Calculated properties

| formula | symmetry | system | method | remark | result | experiment |
|---|---|---|---|---|---|---|
| NbSiC2 | P3m1, trigonal | N(C) defect (site 1 of 6), 16.7% N substitution | r2SCAN | - | a-axis length 3.183 angstrom; lattice constant c 16.55 angstrom; ⟨dNN⟩ (dopant site, 4-fold coordination) 2.042 angstrom; ΔV/V (per-atom volumes) -1.415 % | - |
| (10-10)-oriented cinnabar-type HgTe surface | - | 11.0 Å thick film | PBE | - | mean nearest-neighbour (NN) spacing 2.753 angstrom; distance between the top and bottom atomic planes of the slab 10.46 angstrom; closest atom–atom distance 2.721 angstrom | - |
| MgCdSSe | P3m1, trigonal | Al(Mg) defect, 1 of 9 replaced | PBEsol+D3(BJ) | doubtful: it includes the strain energy of another functional's geometry | ΔE_sub 1.96 eV | - |
| ullmannite (NiSbS) | - | neutral V(S) defect, 24-atom simulation cell | LDA | - | DOS near EF (about ±0.4 eV) 0.481 states/eV per atom | - |
| SnSi2 | C2/m, monoclinic | - | PBE | - | average distance d_avg from Si to the 4 nearest atoms 2.475 angstrom | - |
| (11-20)-oriented InAlO3 surface | R3c, rhombohedral | 10.3 Å thick film | HSE06@PBE | - | electron affinity 4.46 eV | - |
| Fe2As | P4/nmm | (100) surface, 5.4 Å film | WC | - | calculated band gap Eg 0.00 eV | bulk Fe2As (P4/nmm): band gap 0 eV (metallic, no gap) |
| BN | Fmm2, orthorhombic | neutral V(N) defect, 24-atom simulation cell | LDA | - | calculated largest gap near EF 2.467 eV; calculated electronic gap between occupied and empty levels 0.000 eV | undoped BN (phase not stated): band gap 6.4 eV (300 K, indirect) |
| TiMnB | Fmmm, orthorhombic | - | PBEsol | - | calculated band gap Eg 0.00 eV | - |
| (11-20)-oriented Ca2SbCl surface | P3m1, trigonal | 6.9 Å thick film | HSE06@PBE | - | electron affinity 2.53 eV | - |
| TaNbC2 | P-6m2, hexagonal | - | BLYP | doubtful: it includes the strain energy of another functional's geometry | formation energy from the elements -0.62 eV per atom | - |
| Hf | - | (11-20) thin film, thickness t ≈ 10 Å | PBE | doubtful | DOS near EF (about ±0.2 eV) 0.768 states/eV per atom | - |
| CoCuAl | I4mm, tetragonal | - | PBE | - | formation energy from the elements -0.21 eV per atom | - |
| Sn2SSe | Pmc21, orthorhombic | free-standing 2D crystal, 2-layer slab | HSE06@PBE | doubtful | ionization potential 4.75 eV | - |
| RuIrO4 | P-421m, tetragonal | Bi(Ru) defect, 1 of 4 replaced | r2SCAN | - | DOS near EF (about ±0.4 eV) 0.503 states/eV per atom | - |
| BaAl2P2 | P63/mmc, hexagonal | Ge(P) defect, 25% Ge substitution | PBE | doubtful | lattice constant c 17.93 angstrom | - |